Within WC, the PbSb2O6 (11-20) surface [P-31m] (10.8 Å film) is found to have an electron affinity of 4.84 eV.
Within HSE06@PBE, the (110) surface of ZnO [F-43m] (8.1 Å film) is found to have an electron affinity of 4.60 eV. In the lab, ZnO (P63mc) shows an electron affinity of 4.3 eV (quoted as conduction band energy).
Within rev-vdW-DF2, a nanosheet of B3P2N [Cmcm] (2 layers) is found to have an electron affinity of 4.30 eV.
the Al5GaN6 (10-10) surface [P31m] (14.1 Å film) was studied in DFT-LDA, where its electron affinity equals 3.05 eV.
Within PBEsol+D3, the GaN (10-10) surface (11.0 Å film) is found to have an electron affinity of 4.41 eV. When it is measured, the electron affinity is 4.06 eV ((10-10) face, scanning tunnelling spectroscopy in vacuum).
A nanosheet of SnSSe [C2/m] (3 layers) was studied in r2SCAN meta-GGA, where its electron affinity equals 5.28 eV.
the Sr4PdPb (100) surface [Pmn21] (8.0 Å film) was studied in DFT (PBE), where its electron affinity equals 2.65 eV.
Within HSE06 hybrid DFT, the (11-20) surface of wurtzite InN [P63mc] (9.0 Å film) is found to have an electron affinity of 4.78 eV. When InN (P63mc) is measured, the electron affinity is 5.8 eV (approximate value).
Within DFT (PBE), the Ga3Al2P2As3 (11-20) surface [R3m] (8.0 Å film) is found to have an electron affinity of 4.08 eV.
Within WC, the Sb4Se3Te3 (010) surface [C2/m] (8.3 Å film) is found to have an electron affinity of 3.88 eV.
the α-quartz SiO2 (10-10) surface [P3221] (11.4 Å film) was studied in WC, where its electron affinity equals 4.77 eV. Experiment gives SiO2 (amorphous) an electron affinity of 0.9 eV (300 K, approximate).
the CdTe (110) surface (4.7 Å film) was studied in DFT-LDA, where its electron affinity equals 3.83 eV. Experiment gives CdTe (F-43m) an electron affinity of 4.4 eV (approximate value).
Within DFT (PBE), the Cd5SeTe4 (010) surface [R3m] (9.1 Å film) is found to have an electron affinity of 3.62 eV.
The (10-10) surface of wurtzite AlN [P63mc] (5.4 Å film) was studied in DFT (PBE), where its electron affinity equals 3.02 eV. Experimentally, AlN (P63mc) has an electron affinity of 1.9 eV.
the SrCd2As2 (0001) surface [P-3m1] (7.3 Å film) was studied in DFT (PBEsol), where its electron affinity equals 3.99 eV.
the MgO (001) surface (10.5 Å film) was studied in DFT (PBEsol), where its electron affinity equals 1.61 eV. In the lab, MgO (Fm-3m) shows an electron affinity of 1 eV.
Within HSE06 hybrid DFT, a nanosheet of Bi2Sb2Te5Se (remark: doubtful) is found to have an electron affinity of 4.58 eV.
A nanosheet of W3SSe5 was studied in DFT (PBE) (remark: doubtful), where its electron affinity equals 3.48 eV.
A nanosheet of GaS [R-3m] (4 layers) was studied in r²SCAN+rVV10, where its electron affinity equals 3.84 eV.
the BAlN2 (11-20) surface [P3m1] (8.6 Å film) was studied in HSE06 hybrid DFT, where its electron affinity equals 2.10 eV.
Within DFT (PBE), the Zn5S4Se (11-20) surface [R3m] (7.8 Å film) is found to have an electron affinity of 3.72 eV.
Within PBE0@PBE, the CsCl-type KCl (110) surface (13.2 Å film) is found to have an electron affinity of 0.69 eV. When KCl (Fm-3m) is measured, the electron affinity is 0.413 eV.
Within DFT-LDA, the (110) surface of 3C-SiC [F-43m] (6.2 Å film, hydrogen-capped) is found to have an electron affinity of 2.96 eV.
Within PBE+D3(BJ), a sheet of Bi3AsSe6 [Cm] (2 layers) (remark: doubtful) is found to have an electron affinity of 5.11 eV.
Within HSE06@PBE, a nanosheet of ZrSSe [P3m1] (2 layers) (remark: doubtful) is found to have an electron affinity of 4.76 eV.
Within DFT-LDA, the (100) surface of Sr2HfSnO6 [I4/m] (5.6 Å film) is found to have an electron affinity of 2.70 eV.
the GaAl2As3 (100) surface [Imm2] (4.1 Å film) was studied in PBE+D3(BJ), where its electron affinity equals 3.67 eV.
Within HSE06 hybrid DFT, the cinnabar-type HgSe (10-10) surface (13.5 Å film) is found to have an electron affinity of 4.53 eV.
Within DFT-LDA, the Cd2ZnTe3 (11-20) surface [P3m1] (6.9 Å film) is found to have an electron affinity of 4.04 eV.
Within HSE06@PBE, the (010) face of scotlandite (PbSO3) (8.0 Å film) is found to have an electron affinity of 3.12 eV.
the Ga3NAs2 (11-20) surface [P3m1] (7.4 Å film) was studied in DFT (PBE), where its electron affinity equals 4.04 eV.
A nanosheet of AuH4CoO4 [P-1] (2 layers) was studied in DFT (PBEsol), where its electron affinity equals 3.09 eV.